Calculated properties

| formula | space group | case | method | remark | result | experiment |
|---|---|---|---|---|---|---|
| AgCu2I4 | I-4 | neutral point defect V_Cu (site 2 of 2), 35-atom cell | r²SCAN | - | mean outward shift of the defect site's first shell of neighbours -0.020 Å; largest shift of a host atom 0.096 Å | - |
| Mn2Pt5Zn | Pbam | - | PBEsol+DMFT | - | largest lasting moment of a d shell in the paramagnet 3.899 μB; largest instantaneous moment of a d shell 4.008 μB | - |
| KAgZrF6 | P312 | neutral Ag interstitial, 27-atom cell, from the pure elements | rMS-RPBEl | doubtful: it includes the strain energy of another functional's geometry | formation energy 2.62 eV | - |
| YZnSn | P63/mmc | point defect Bi_Sn, 1 in 12 | r²SCAN+SOC | - | density of states within about 0.4 eV of the Fermi level 0.221 states/eV per atom | - |
| CoTeBr | Cm | Cl substituting for Te, 1 in 12 | r²SCAN+rVV10 | - | lattice constant a 6.262 Å; lattice constant b 3.605 Å; lattice constant c 6.606 Å; mean distance from the doped site to its 3 nearest neighbours 2.433 Å; change in volume per atom 1.031 % | - |
| Ba2LaTaO6 | R-3 | point defect Sc_Ta, 1 in 4 | r²SCAN+rVV10 | doubtful: it includes the strain energy of another functional's geometry | substitution energy 4.71 eV | - |
| Ta2TiSi2C5 | P3m1 | point defect Ge_C (next to 4 Si), 1 in 15 | HSE06 | - | substitution energy 1.34 eV | - |
| Al2AsN | Cm | - | SG4 | - | onset of strong absorption (10 per μm) 2.438 eV; reflectance at 589 nm 33.60 %; refractive index at 589 nm 3.742; extinction coefficient at 589 nm 0.234; refractive index at 193 nm 1.869; extinction coefficient at 193 nm 2.211 | - |
| HfTi3Ni4Ga2Bi2 | C2 | - | r²SCAN | - | hole mass (harmonic mean over directions) 0.832 m_e; energy of mixing from Hf2Ni2GaBi and Ti2Ni2GaBi in the I-42d structure 6.625 meV/atom | - |
| W6Mo(101) | I4/mmm | 9.4 Å film | PBEsol | - | surface energy 4.18 J/m² | - |
| Na3Sr3Sb2Bi | - | (10-10) film, about 14 Å thick (on the ordered crystal's own axes), with Eu for the outermost Sr | HISS | - | calculated band gap 1.10 eV | - |
| MgAgGaSe3 | Cm | point defect I_Se (next to 1 Ag, 2 Ga and 1 Mg), 8.33% I | PBEsol | - | calculated gap between filled and empty levels 0.000 eV | - |
| CrRh(110) | P4/mmm | 7.4 Å film | r²SCAN+rVV10 | doubtful: it includes the strain energy of another functional's geometry | surface energy 2.00 J/m² | - |
| V2FeNi3Zn6 | I4mm | - | PBEsol | doubtful | volume 12.2 Å³ per atom | - |
| Ti3CN2(001) | P4/nmm | 12.7 Å film | r²SCAN | - | mean distance to the nearest neighbour 2.090 Å; distance between the film's outermost nuclei 10.66 Å; shortest distance between two atoms 2.028 Å | - |
| TaAlCo2Cu2 | Imm2 | - | WC | - | density of states within about 0.4 eV of the Fermi level 0.767 states/eV per atom | - |
| CuAuSn | I4/mmm | point defect Ga_Au, 1 in 10 | TM | - | density of states within about 0.4 eV of the Fermi level 0.316 states/eV per atom | - |
| In2Ga3As2Sb3(100) | Imm2 | 6.5 Å film | r²SCAN | - | electron affinity 4.59 eV | - |
| zinc-blende HgTe | - | point defect Ge_Hg, 1 in 16 | r²SCAN+rVV10 | - | calculated widest gap near the Fermi level 0.302 eV; calculated gap between filled and empty levels 0.302 eV | undoped HgTe (F-43m): band gap = 0 eV (a semimetal, at an unstated temperature) |
| TaAs2(100) | I4/mmm | 10.2 Å film | r²SCAN | - | mean distance to the nearest neighbour 2.667 Å; distance between the film's outermost nuclei 8.583 Å; shortest distance between two atoms 2.575 Å | - |
| MoVS4 | Cm | atomically thin sheet, 2 layers | HSE06+D3(BJ) | - | density of states within about 0.2 eV of the Fermi level 0.300 states/eV per atom | - |
| NaH3O2 | Pbca | neutral point defect V_H (site 3 of 3), 48-atom cell | LC-ωPBE | - | calculated gap between filled and empty levels 8.104 eV; net spin moment of the cell 1 μB | - |
| Ti4CoIr3As4 | P-43m | - | PBEsol | - | formation energy -0.84 eV per atom | - |
| NbFeSe2 | P21/c | - | rVV10 | - | volume 20.4 Å³ per atom | - |
| W2SeTe3 | P-6m2 | neutral Se vacancy, 48-atom cell, from the pure elements | r²SCAN+rVV10 | - | formation energy 4.10 eV | - |
| K3MoO3F3 | R3 | Ta substituting for Mo, 25% Ta | LDA | - | net spin moment of the cell 1 μB; largest spin moment on one atom 0.201 μB | - |
| Fe2Ru4InGa | P4/mmm | - | PBEsol | - | magnetic moment 0.79 μB per atom | - |
| CuGa3Ge | P3121 | - | optPBE-vdW | doubtful: it includes the strain energy of another functional's geometry | formation energy 0.05 eV per atom | - |
| Cd3ZnS4 | Cc | neutral Cd vacancy (site 3 of 3), 32-atom cell | PBEsol | doubtful: the moment doesn't fit the electron count, so bands are partly filled on this k-mesh | net spin moment of the cell 0.972 μB; largest spin moment on one atom 0.210 μB | - |
| VPd3(0001) | P63/mmc | 8.8 Å film | PBEsol | - | density of states within about 0.2 eV of the Fermi level 0.776 states/eV per atom; spin polarisation near the Fermi level 60.17 %; largest spin moment on one atom 1.428 μB | - |
| TaI3Br | C2/m | - | r²SCAN+rVV10 | - | formation energy -0.94 eV per atom | - |
| Ge5Si2 | Cm | neutral point defect V_Si (site 2 of 4), 42-atom cell | r²SCAN | - | mean outward shift of the defect site's first shell of neighbours -0.227 Å; largest shift of a host atom 0.406 Å | - |